DFT results

crystal; space group; case; method; remark; result; expt.
HfTi₃Si₂; Fmm2, no. 42; (001) surface plane; r²SCAN; -; surface energy per unit area 2.52 J/m^2; -
La₃₂N₃₁Se; Pm3̄m, no. 221; -; r²SCAN; -; atomic volume 18.9 A^3/atom; -
ErFe₃Co₂; P6/mmm, no. 191; -; r²SCAN; -; "shear modulus of elasticity 69 GPa; Young's modulus 178 GPa"; -
Ca4Ga2N; I41/amd; -; r²SCAN; -; atomic volume 23.0 A^3/atom; -
Bi₄Te₅S; R3̄m, no. 166; -; HSE; -; "calculated minimum direct band gap 0.60 eV; calculated fundamental gap including spin–orbit effects 0.19 eV"; -
tetraphosphorus heptoxide; P2₁/c, no. 14; (110) surface plane; r2SCAN+rVV10; -; surface energy per unit area 0.14 J/m^2; -
Sc₆Co₅; I4/mmm, no. 139; -; r2SCAN, from the Fermi surface; -; mean plasma energy ħω_p 3.64 eV; -
Ba₈Pt₈MoTe₇O₄₈; P312, no. 149; (0001) surface plane; r²SCAN; -; surface energy per unit area 0.88 J/m^2; -
CsTaB₂O₆; Pmn2₁, no. 31; -; r²SCAN; -; "calculated density 4.90 g cm⁻³; E_hull (compound itself excluded from the hull) -19 meV/atom; cohesive energy E_c 6.60 eV atom⁻¹"; -
HgGeTe; P3m1, no. 156; -; HSE06+D3; -; net spin moment 0.00 μB/atom; -
enargite-type copper selenophosphate; -; -; HSE; -; calculated bandgap energy 1.07 eV; optical gap = 1.4 eV (at room temperature, by diffuse reflectance, on a powder)
Nb₃Fe₃N; Fd3̄m, no. 227; spin-unpolarized; r²SCAN; -; "calculated density 8.71 g cm⁻³; cohesive energy E_c 5.72 eV atom⁻¹; total DOS at the Fermi energy 0.674 per eV per atom"; -
Bi₂In₂Se₅; P3̄m1, no. 164; neutral vacancy on the indium sublattice; r2SCAN+rVV10; -; change in net spin moment caused by a single vacancy 0.00 μB; -
KLaSiSe₄; P2₁, no. 4; (001) surface plane; r²SCAN; -; ionization energy 4.38 eV; -
AgCdInS3; C222; (001) surface; r2SCAN+rVV10; -; ionization energy 5.70 eV; -
La₃Pt₄In₄; Immm, no. 71; -; r²SCAN; -; "calculated density 10.72 g cm⁻³; E_hull (compound itself excluded from the hull) -4 meV/atom; cohesive energy E_c 5.04 eV atom⁻¹; total DOS at the Fermi energy 0.48 per eV per atom"; -
Ruddlesden-Popper Ba2SnO4; I4/mmm; -; HSE; -; "calculated minimum direct band gap 4.81 eV; calculated density 6.64 g cm⁻³; E_hull (compound itself excluded from the hull) -31 meV/atom"; Ba2SnO4 (I4/mmm): density = 6.4 g/cm³ (nanostructure, experimental, nanocrystalline powder, hydrostatic in toluene)
CsCuSe4; P212121; (014) surface; r2SCAN+rVV10; may be polar; surface energy per unit area 0.31 J/m^2; -
Sr₂F₅; Ibam, no. 72; (130) surface plane; r2SCAN+rVV10; -; workfunction 6.85 eV; -
Hf₂ZrGaN; Cmcm, no. 63; (011) surface plane; r²SCAN; -; workfunction 3.71 eV; -
Bi₇Ta₃O₁₈; P1, no. 1; -; r2SCAN with spin-orbit coupling; -; "CB-edge spin splitting Δ_c from r2SCAN 23 meV; linear-in-k spin-splitting parameter of the conduction band edge from r²SCAN 0.17 eV Å; r2SCAN Rashba fraction of the CBM spin texture 32 %; fraction of the CBM spin texture along a single axis (r2SCAN) 93 %; overall single-axis fraction of the CBM spin texture (r2SCAN) 92 %; valley splitting at the valence band maximum (r2SCAN) 0.000 meV"; -
calcium magnesium nitride; P3̄m1, no. 164; (101̄1) surface plane; r²SCAN; -; surface energy per unit area 1.04 J/m^2; -
Ca₃Cu₄Sn₄; Immm, no. 71; (013) surface plane; r²SCAN; -; workfunction 3.11 eV; -
LuAlO3; Pnma; (100) surface; r²SCAN; -; surface energy per unit area 1.75 J/m^2; -
1T-TiSe2; P-3m1; (0001) surface; r2SCAN+D4; -; workfunction 5.52 eV; -
Gd₂(CN₂)NI; Cmmm, no. 65; -; r²SCAN; -; "maximum on-site magnetic moment 6.85 μB; saturation magnetization 0.00 T; min(E_non-FM) − E_FM -4 meV per magnetic atom"; -
antiperovskite Eu₃SnO; -; -; r²SCAN; -; K_0 56 GPa; -
BiNi₂Te₂; P6₃/mmc, no. 194; -; r2SCAN+rVV10; -; atomic volume 21.8 A^3/atom; -
Ti₃Al₅; P4/mmm, no. 123; (104) surface plane; r²SCAN; -; workfunction 4.26 eV; -
α-cerium dicarbide; -; -; r2SCAN+rVV10; -; "shear modulus of elasticity 39 GPa; Young's modulus 103 GPa"; -
Ge₃F₈; P2₁/c, no. 14; -; r2SCAN+rVV10; -; "shear modulus of elasticity 19 GPa; Young's modulus 47 GPa"; -
BaZn₂O₃; Cmc2₁, no. 36; (110) surface plane; the study of adsorption in HSE06 (starting from r2SCAN's structures); -; HSE06 ΔE_ads(H) 0.293 eV; -